Calculated properties

compound; symmetry; case; experimental value; theory; remark; result
YOI; P4/nmm, No. 129; -; -; MACE-MPA-0+D3(BJ) (machine-learned potential); -; bulk modulus B0 31 GPa
TaW3S8; Pmm2; neutral S vacancy (site 4 of 4), 24-atom cell; -; GFN1-xTB (tight binding); -; electronic density of states near the Fermi level (within about 0.4 eV) 0.125 states/eV per atom
GeSi3; P-4m2, No. 115; neutral Ge vacancy (VGe), 64-atom simulation cell; -; DFT (PBEsol); -; "average displacement of first-nearest-neighbor atoms away from the defect site -0.385 Å; largest atomic shift in the host crystal 0.462 Å"
FeB-type TiSi (001); -; 12.4 Å slab; -; DFT (PBEsol); -; electronic density of states near the Fermi level (within about 0.2 eV) 0.782 states/eV per atom
AlInAsSb (11-20); R3m, No. 160; 6.6 Å slab; -; DFT (PBE); -; ionization potential (IP) 4.96 eV
Mg2CdO3; Cm, No. 8; -; -; RPBE; -; atomic volume 14.3 Å^3/atom
SrSi2; P4132; (001) surface, 8.1 Å film; -; DFT (PBE); -; vacuum work function 3.20 eV
GaAlSc2O6; R3, No. 146; -; -; DFT (PBEsol); doubtful; hole effective mass mh* harmonically averaged over directions 2.436 m_0
β-Ge3N4 (0001); P63/m, No. 176; 7.7 Å slab; -; DFT (PBEsol); -; ionization potential (IP) 5.98 eV
Mg3ZnO4; R-3m; neutral O vacancy (next to 6 Mg), 32-atom cell, from the pure elements; -; DFT (PBE); -; formation energy 6.64 eV
Sc3Al2N5; R-3m; neutral Sc vacancy (site 2 of 2), 40-atom cell; -; DFT (PBE); doubtful: the moment doesn't fit the electron count, so bands are partly filled on this k-mesh; "net μ_spin per cell 1.519 μB; largest local magnetic moment (spin contribution) 0.209 μB"
Cd2ZnMgO4; Cmc21, No. 36; -; -; r2SCAN+rVV10; doubtful: it includes the strain energy of another functional's geometry; ΔHf -1.75 eV per atom
TiHfPb2O6; Pmm2, No. 25; -; -; r2SCAN meta-GGA; -; atomic volume 13.6 Å^3/atom
delafossite CoPdO2 (11-20); R-3m, No. 166; 5.6 Å slab; CoPdO2 (R-3m): work function 7.8 eV (single crystal, (0001) face, scanning tunnelling microscopy); DFT (PBEsol); -; vacuum work function 4.72 eV
rock-salt CaSe; Fm-3m, No. 225; -; smallest direct gap 4.9 eV (NaCl type, single crystal, 2 K, direct gap at X point); PBE0@PBE; -; theoretical Eg (direct) 4.884 eV
ZrHfO4 (100); P21, No. 4; 5.0 Å slab; -; DFT (PBE); -; ionization potential (IP) 7.40 eV
Sn4SiGe3; Cm, No. 8; -; -; DFT (PBE); -; "mean Ge–neighbor distance (4 nearest neighbors) 2.624 Å; mean Si–neighbor distance (4 nearest neighbors) 2.583 Å"
BiNb6Sb; Pm-3, No. 200; Sn-for-Sb substitution (SnSb), substituted fraction x = 1/4; -; r2SCAN meta-GGA; -; electronic density of states near the Fermi level (within about 0.4 eV) 0.725 states/eV per atom
Zn2HgCdSe2Te2; Pmm2, No. 25; -; -; PET-OMat-S+D3(BJ) (machine-learned potential); -; atomic volume 28.5 Å^3/atom
beta-FeB (001); -; 6.0 Å slab; FeB (Pnma): work function 3.6 eV; DFT (PBE); -; vacuum work function 4.66 eV
GaLaSrO4; I4mm, No. 107; Pb-for-Ga substitution (PbGa), substituted fraction x = 1/5; -; DFT (PBEsol); -; "net μ_spin per cell 1 μB; largest local magnetic moment (spin contribution) 0.164 μB"
Mg3ICl5; P31m, No. 157; atomically thin sheet, thickness 1 layer; -; HSE06@PBE; -; theoretical electronic band gap 6.15 eV
WB4; Immm, No. 71; neutral W vacancy (VW), +1.5% biaxial (001) strain, 40-atom supercell, W-rich conditions; -; r2SCAN+SOC; doubtful: it includes the strain energy of another functional's geometry; formation energy 4.46 eV
InGa4P5; Cm; -; -; DFT (PBEsol); -; "isotropic aggregate VP 5.771 km/s; S-wave velocity of the polycrystalline material 3.320 km/s; elastic Debye temperature θD 397.6 K"